[DFT-PBEsol] In1 N5 Sc3 Y1 in Imm2: mean atomic volume = 12.1 A^3/atom
[PBE+D3(BJ)] CuZnAsCl in Cm: ρ = 4.908 g/cm3, ⟨d_NN⟩ = 2.321 angstrom, unit-cell edge length a = 5.811 angstrom, lattice parameter b = 4.078 angstrom, lattice parameter c = 6.833 angstrom, conventional unit cell angle β = 90.19 °
[DFT (r2SCAN)] α-Ag3VO4, biaxially strained by -2.25% in the (001) plane: mean atomic volume = 14.2 A^3/atom [experiment: unstrained Ag3VO4 (C2/c): volume 14.55 Å³/atom (153 K, diffraction)]
[EAM (force field)] NiPtAg6Cu8 in Pm, -1.2% biaxial strain in the (010) plane: total energy per atom referenced to zero strain = 2.244 meV/atom, average in-plane stress (σ_xx + σ_yy)/2 (tensile > 0) = -2.123 GPa
[rVV10] C2 Ge1 Pb2 in R3m, under 1.5 GPa: mean atomic volume = 21.8 A^3/atom
[DFT (r2SCAN)] Cu1 O3 Sn1 in R-3: net spin moment = 0.20 μ_B/atom
[DFT-PBEsol] K1 Li1 O6 Ta2 in R3, biaxially strained by -1.5% in the (0001) plane: static dielectric constant = 53.2
[CHGNet 0.3.0 (machine-learned potential)] LaMnO3 in Pm-3m, at 3 GPa: mean atomic volume = 12.0 A^3/atom [experiment: LaMnO3 (Pnma) at ambient pressure: volume 12.24 Å³/atom (diffraction)]